Simulation summary

Crystal & Space group & Functional & Remark & Result & lab value \\
\hline
LiH & Fm-3m & LDA & - & incompressibility 41 GPa & bulk modulus = 33.7 GPa \\
V$_4$SiTe$_8$ & F$\bar{4}$3m & r2SCAN & doubtful; without LO-TO splitting & highest optical phonon frequency at Γ 294 cm-1 & - \\